Computed values

1. tetragonal TiZr3O8 [I-42m], under biaxial strain of +0.75% in the (001) plane: MACE-MPA-0 (machine-learned potential) energy relative to the unstrained cell 1.825 meV/atom, mean in-plane stress, positive in tension 3.357 GPa
2. monoclinic InSc3Y2N6 [Cm]: SevenNet-0 (machine-learned potential) (remark: without LO-TO splitting) top optical phonon 611 cm-1
3. rhombohedral FeBiO3 [R3m]: vdW-DF-C09 largest spin moment on one atom 3.642 μB; vs lab value: FeBiO3 (R3c): ordered moment = 3.8 μB (for Fe, approximate)
4. orthorhombic BiCuTeSe [Pmc21]: DFT (PBE) volume 29.3 Å³/atom
5. cubic Pb2CaLi [F-43m], lattice parameters set to LiCaIn2 values: DFT (PBEsol) mean distance to the nearest neighbour 3.105 Å, mean distance from the Pb site to its 8 nearest neighbours 3.105 Å
6. cubic Mo3Fe5 [Im-3m], under biaxial strain of +1.2% in the (111) plane: DFT (PBE) computed band gap 0.00 eV
7. trigonal Mo4SeTe7 [P3m1], under biaxial strain of +0.5% in the (0001) plane: r2SCAN meta-GGA hole mass (harmonic mean over directions) 1.344 m_e
8. cubic BN [F-43m]: PET-MAD-S 1.6 (machine-learned potential) shear modulus (Hill average) 369.2 GPa, Young's modulus (Hill average) 827.2 GPa, elastic constant C11 727.5 GPa, elastic constant C12 180.7 GPa, elastic constant C44 451.5 GPa, Poisson's ratio (Hill average) 0.120; vs lab value: shear modulus = 409 GPa (cubic, isotropic average), Young's modulus = 846 GPa (cubic, 298 K), C11 = 820 GPa, C12 = 190 GPa (cubic (c-BN)), C44 = 480 GPa, Poisson's ratio = 0.15 (cubic)
9. tetragonal Cd2Mg5O7 [I4/mmm], under biaxial strain of +1.5% in the (001) plane: DFT (PBE) volume 11.2 Å³/atom
10. Li2FeTe2 [P-4m2]: DFT (PBE) (remark: not the ground state) density 4.183 g/cm³, mean distance to the nearest neighbour 2.726 Å, lattice constant a 4.402 Å, lattice constant c 6.658 Å, mean distance from the Fe site to its 4 nearest neighbours 2.703 Å
11. tetragonal NiFeMn2 [P4mm], +4.5% axial strain in the [100] direction: DFT (PBEsol) (remark: doubtful) net moment 0.61 μB/atom
12. tetragonal NbBiSr2O6 [I4/m], lattice parameters set to Ba2BiNbO6 values: r2SCAN meta-GGA computed smallest direct gap 2.592 eV